At the DFT-PBEsol level, rhombohedral LaCeH4 (#166) shows a maximum spin magnetic moment on a single atom of 0.726 Bohr magnetons.
According to DFT-PBEsol, a (11$\bar{2}$0)-oriented Al$_2$As$_5$GaIn$_2$ surface (R3m) (6.2 Å thick layer) has a mean nearest-neighbor separation of 2.500 Å, a geometric slab thickness excluding atomic radii of 4.897 Å and a smallest interatomic separation of 2.428 Å.
According to DFT-r2SCAN, a (100)-oriented Cd$_2$SSe surface (P4/nmm) (10.0 Å thick layer) has a mean nearest-neighbor separation of 2.580 Å, a geometric slab thickness excluding atomic radii of 8.224 Å and a smallest interatomic separation of 2.497 Å.
In the lab, GaN (P63mc) shows an ionisation energy of 7.5 eV (p-type; sum of electron affinity and band gap). At the DFT-PBEsol level, a (10$\bar{1}$0)-oriented alpha-GaN surface (11.0 Å thick layer) shows an ionisation energy of 5.74 eV.
Experiment gives bulk AsGa2P (alloy, F-43m) a band gap of 2.0 eV (300 K). At the GLLB-SC level, a (11$\bar{2}$0)-oriented CuPt-ordered AsGa$_2$P surface (R3m) (3.9 Å thick layer) shows a calculated VBM–CBM gap of 2.88 eV.
According to DFT-r2SCAN, neutral H$_{\mathrm{i}}$ in HfN$_8$Zr$_7$ (C2/m) (32-site supercell) has a largest displacement magnitude among host-lattice atoms of 0.130 Å.
At the DFT-PBE level, neutral V$_{\mathrm{Hf}}$ in AgHf$_2$LaO$_6$ (Pmn2$_1$) (40-site supercell) shows an average displacement of first-nearest-neighbor atoms away from the defect site of 0.148 Å and a largest displacement magnitude among host-lattice atoms of 1.084 Å.
At the DFT-PBE level, the (010) surface of Ge2BiSbTe5 (Cm) (9.1 Å film) shows a vacuum work function of 4.62 eV.
At the DFT-r2SCAN level, a sheet of HfTaSe4 shows a vacuum work function of 4.90 eV.
At the WC level, Cr$_2$Hf$_3$N$_8$Ti$_3$ (Immm) (remark: doubtful: it includes the strain energy of another functional's geometry) shows an E$_{form}$ of -1.56 eV atom⁻¹.
At the DFT-PBEsol level, a (110)-oriented chalcopyrite As$_2$MgSi surface (10.5 Å thick layer) shows a mean nearest-neighbor separation of 2.392 Å, a geometric slab thickness excluding atomic radii of 9.348 Å and a smallest interatomic separation of 2.241 Å.
Experimentally, Bi2Te3 (R-3m) has an electron affinity of 5.2 eV. According to vdW-DF-cx, a free-standing 2D crystal of Bi$_2$Te$_3$ (R$\bar{3}$m) (2 layers thick) has a CBM depth below vacuum of 4.36 eV.